| compound | symmetry | case | functional | remark | result | experiment |
|---|---|---|---|---|---|---|
| AlRbSe2O8 | P-3m1 | at a pressure of 8 GPa | mBJ | doubtful | direction-averaged hole mass mh (harmonic mean) 3.594 m0 | - |
| PbCa2SrTe4 | P2/m | - | DFT-PBEsol | doubtful | electron band mass 0.38 m0 | - |
| Sr2LiAuIn4 | Amm2 | - | HSEsol+SOC | - | computed E_gap 0.0 eV | - |
| Al4AuNi | P3m1 | - | DFT (LDA) | doubtful | near-Fermi-level density of states (DOS, window half-width ≈ 0.2 eV) 0.363 states/eV per atom | - |
| Pd4Au4Ge | I4/mmm | - | OFR2 | - | average volume per atom 16 Å^3/atom | - |
| InAsS3Se | P1 | - | DFT-r2SCAN | - | average volume per atom 27 Å^3/atom | - |
| CrV2P6 | P6/mmm | - | TM | - | computed E_gap 0.0 eV | - |
| O | P42/mnm | at a pressure of 4.5 GPa | TASK | - | magnetization M 1.0 μ_B/atom | - |
| AgAu | P21/m | keeping the AuIn lattice | DFT (LDA) | - | near-Fermi-level density of states (DOS, window half-width ≈ 0.2 eV) 0.294 states/eV per atom | - |
| SnGa2MgO6 | R3 | - | DFT-HSE06 | doubtful: it includes the strain energy of another functional's geometry | formation energy from the elements -2.1 eV atom⁻¹ | - |
| Ca2TiBiSe6 | R-3 | - | PET-OMat-S (machine-learned potential) | without LO-TO splitting | ω_max(Γ) 207 cm-1 | - |
| Cu4SiGeTe6 | Cm | - | HSE12s | - | near-Fermi-level density of states (DOS, window half-width ≈ 0.4 eV) 0.081 states/eV per atom | - |
| SiH3Cl | Cmc21 | - | rVV10 | - | computed minimum direct energy gap 5.172 eV | - |
| Mn6Te5S | R32 | - | DFT-HSE06 | not the ground state; doubtful: it relaxed to a cell whose proportions differ from the given one's by over 8% | computed E_gap 0.8 eV | - |
| VPbO3 | P21/m | spin polarization neglected | WC | doubtful: it includes the strain energy of another functional's geometry | energy relative to the solution obtained from ferromagnetic initial spins 203.7 meV per V atom | - |
| SbI3Cl8 | P-1 | - | HSE06@PBE | - | computed E_gap 2.1 eV | - |
| PbAuAs | P213 | - | PET-OMAD-S (machine-learned potential) | - | G_VRH 14.43 GPa; VRH Young's modulus 40.66 GPa; stiffness matrix element C11 97.60 GPa; stiffness matrix element C12 62.46 GPa; stiffness matrix element C44 12.65 GPa; VRH Poisson's ratio 0.409 | - |
| HfZr3O8 | C222 | - | MACE-MPA-0 (machine-learned potential) | - | average volume per atom 15 Å^3/atom | - |
| ψ-In2Au3 | - | +1.6% equibiaxial strain in (10-10) | DFT-PBEsol | - | average volume per atom 21 Å^3/atom | - |
| La3Cu2Ga2 | C2/m | - | DFT-HSE06 | - | average volume per atom 25 Å^3/atom | - |
| Y5O7 | C2/m | +1.5% strain applied along the [010] axis | r2SCAN+SOC | - | near-Fermi-level density of states (DOS, window half-width ≈ 0.4 eV) 0.139 states/eV per atom | - |
| CoIr3 | Pm-3m | -1.2% biaxial strain in the (001) plane | SCAN+rVV10 | - | near-Fermi-level density of states (DOS, window half-width ≈ 0.2 eV) 1.196 states/eV per atom; average band velocity magnitude at EF 4.517 10⁵ m/s; E_strain 8.536 meV/atom; half-trace of the in-plane stress tensor (compression negative) -9.174 GPa | - |
| Cu5Ag2Ni | Pmmm | - | EAM (force field) | doubtful: it relaxed to a cell whose proportions differ from the given one's by over 8% | average volume per atom 13 Å^3/atom | - |
| N | P63/mmc | at 1 GPa | HSE06+D3 | doubtful: two programs disagree under rev-vdW-DF2 | unit-cell parameter c 7.117 Å | N (β, hexagonal, P63/mmc) at ambient pressure: a = 4.039, c = 6.67 Å (35 K) |
| CsBiTe2 | R3m | - | PET-MAD-S 1.6 (machine-learned potential) | - | incompressibility 25 GPa | - |
| Zn2AuLiGe | I4mm | - | PBEsol+SOC | - | near-Fermi-level density of states (DOS, window half-width ≈ 0.2 eV) 0.356 states/eV per atom | - |
| K3BBi2 | C2/c | - | rSCAN | - | direction-averaged hole mass mh (harmonic mean) 0.566 m0 | - |
| Ni3Sb | I4/mmm | - | DFT-r2SCAN | - | average volume per atom 13 Å^3/atom | Ni3Sb (Pmmn): volume 13.02 Å³/atom (diffraction) |
| C16H2Br2F10N4 | P-1 | at a pressure of 2 GPa | r2SCAN+D3(BJ) | - | direction-averaged hole mass mh (harmonic mean) 2.156 m0 | - |
| Mg2Sc2O5 | P63/mmc | - | vdW-DF2 | - | computed E_gap 2.8 eV | - |
| Ta2BiInO8 | I-4 | keeping the InBiV2O8 lattice | M06-SX | - | computed minimum direct energy gap 5.070 eV | - |
| Pd12WMg3 | P4/mmm | at a pressure of 3 GPa | DFT-r2SCAN | - | lattice parameter a 3.890 Å; unit-cell parameter c 15.73 Å; ρ 10.70 g/cm3; average nearest-neighbor distance 2.728 Å; shortest W–X distance (X in the first shell) 2.704 Å; longest center-to-vertex distance in the W coordination polyhedron 2.751 Å | - |